Formula; Space group; System; Theory; Result; lab value
monoclinic MnAu3Cd; P21/m, monoclinic; -; r2SCAN+rVV10; magnetization M 0.87 μB per atom; -
AlB2-type chromium diboride; -; (0001) in-plane biaxial strain of +3%; LDA (VWN); "density of states N(E) averaged over approximately EF ± 0.2 eV 0.838 states/eV per atom; average Fermi velocity 2.819 10⁵ m/s; largest local spin magnetic moment μ_spin 0.000 μB"; CrB2 (P6/mmm): ordered moment 0.5 μB (for Cr, in a cycloidal order, by neutron scattering, on a very thin sample)